## rhombohedral Ag₂HfSeO₆ (space group R3)
DFT (r2SCAN) results
volume: 13.0 A^3/atom

## monoclinic PbTiAs₂O₈ (space group C2/m), +4.5% biaxial strain in the (010) plane
hybrid DFT (HSE06) results
calculated bandgap: 4.24 eV

## rhombohedral ordered Cd₀.₂Hg₀.₆Mg₀.₂Te (space group R3m)
hybrid DFT (HSE06) results
lattice parameter along the a axis: 4.632 angstrom
c lattice constant: 56.54 angstrom
volumetric mass density: 6.525 g/cc
average nearest-neighbor distance: 2.828 angstrom
smallest first-neighbour distance of mercury: 2.837 angstrom
maximum distance from Hg to its first-shell neighbors: 2.847 angstrom

## tetragonal rubidium cadmium lead telluride (Rb₂CdPbTe₄) (space group I4̄2m)
DFT (PBEsol) results
volume: 35.3 A^3/atom

## Hf2VPt (space group P4/mmm)
rSCAN results
enthalpy of formation: -0.56 eV per atom

## Cu2InSn (space group Pmmn), started as P21/m
r2SCAN+SOC results
calculated bandgap: 0.00 eV

## tetragonal intermetallic Sc₂CoGa (space group P4/mmm)
MS-B86bl results
calculated bandgap: 0.00 eV

## tetragonal ordered Ta₀.₅Nb₀.₅CoAg₂ (space group P4̄m2)
DFT (PBEsol) results
electronic density of states near the Fermi level (within about 0.2 eV): 0.986 states/eV per atom

## tetragonal intermetallic FeNi₂Ag (space group P4/mmm)
PBEsol+DMFT results
largest local d moment surviving at long times in the paramagnet: 2.292 μ_B
maximum short-time (τ = 0) d-shell moment: 2.612 μ_B

## Ca2PdAu3In2 (space group P3m1), +1% biaxial strain in the (0001) plane
hybrid DFT (HSE06) results
calculated bandgap: 0.00 eV

## trigonal ScHf₃C₂Te₂ (space group P3m1)
mBEEF results
electronic density of states near the Fermi level (within about 0.2 eV): 0.291 states/eV per atom

## rhombohedral intermetallic Sc₄IrAg₂Zn (space group R3̄m)
DFT (LDA) results
electronic density of states near the Fermi level (within about 0.2 eV): 0.732 states/eV per atom

## triclinic SrCaPdNiAs₄ (space group P1), -0.5% uniaxial strain along [100]
DFT (PBEsol) results
volume: 19.9 A^3/atom

## K2NiF4-type Ca₂GeO₄, +1.5% uniaxial strain along [110], other dimensions held
TPSS results
E_strained − E_unstrained: 1.715 meV atom⁻¹
uniaxial stress (+ tensile, − compressive): 3.492 GPa

## orthorhombic cadmium indium bromide (CdInBr₃) (space group Pnma), on the lattice of MgInBr3
DFT (PBEsol) results
m_h* (harmonic average over directions): 0.807 m₀

## Ta4Co3 (space group P6/mmm)
EAM (force field) results
remark: without LO-TO splitting
highest-frequency Γ mode without LO–TO splitting: 345 cm^-1

## In3B3N4P2 (space group Amm2), on the lattice of In3B3N4As2
r2SCAN+D3(BJ) results
calculated bandgap: 0.00 eV

## tetragonal intermetallic CoNi₁₂Au₃ (space group P4/mmm), on the lattice of CoNi12Cu3
hybrid DFT (HSE06) results
remark: doubtful: the cell isn't fully relaxed
calculated bandgap: 0.00 eV

## Zr4Cu3Ni5Sn4 (space group P-43m)
hybrid DFT (HSE06) results
calculated bandgap: 0.00 eV

## tetragonal GdMgAsO (space group P4/nmm)
DFT (PBEsol) results
enthalpy of formation: -2.00 eV per atom

## rhombohedral barium lanthanum ruthenium oxide (Ba₂LaRuO₆) (space group R3̄), -0.8% uniaxial strain along [1-100]
vdW-DF2 results
maximum local spin moment: 1.907 μ_B
lab value: unstrained Ba2LaRuO6 (P-1): ordered moment = 1.96 μB (powder, for Ru, neutron diffraction)

## Ru4NiAl5 (space group C2/m)
hybrid DFT (HSE06) results
enthalpy of formation: -0.89 eV per atom

## MnFe4 (space group C2/m), +3.6% biaxial strain in the (001) plane, other dimensions held
DFT (PBEsol) results
average nearest-neighbor distance: 2.410 angstrom
smallest first-neighbour distance of iron: 2.410 angstrom
maximum distance from Fe to its first-shell neighbors: 2.531 angstrom

## monoclinic ordered Mo₀.₅W₀.₅Pt₂ (space group C2/m)
DFT (PBEsol) results
enthalpy of formation: -0.39 eV per atom

## trigonal K₂GeF₆, -1.2% biaxial strain in the (0001) plane
HSE06@PBE results
calculated bandgap: 8.52 eV

## Ag2AlInO4 (space group P2/m)
SevenNet-0 (machine-learned potential) results
enthalpy of formation: -1.48 eV per atom

## Be2Cd3Se3Te2 (space group R3m)
PET-OMat-S (machine-learned potential) results
C44: 15.79 GPa
polycrystalline Poisson's ratio ν (Hill average): 0.333
polycrystalline longitudinal elastic wave velocity v_l: 3.612 km s⁻¹
polycrystalline shear wave velocity: 1.808 km s⁻¹
Θ_D (elastic): 201.5 K

## CoPtNiSi3 (space group Pmm2), -3.6% uniaxial strain along [100], other dimensions held
PBEsol+DMFT results
largest local d moment surviving at long times in the paramagnet: 0.086 μ_B
maximum short-time (τ = 0) d-shell moment: 1.302 μ_B
m*/m_band: 1.120

## rhombohedral titanium niobium carbide (TiNb₅C₃) (space group R3)
DFT (r2SCAN) results
volume: 13.9 A^3/atom

## orthorhombic ordered In₁.₅Ga₀.₅PBi (space group Amm2)
MACE-MPA-0 (machine-learned potential) results
volume: 31.2 A^3/atom

## Cd3Be2Te5 (space group Imm2)
DFT (r2SCAN) results
average electron effective mass: 0.14 m₀

## monoclinic intermetallic Sc₄CoNi₃Ga₈ (space group Cm)
r2SCAN+rVV10 results
enthalpy of formation: -0.67 eV per atom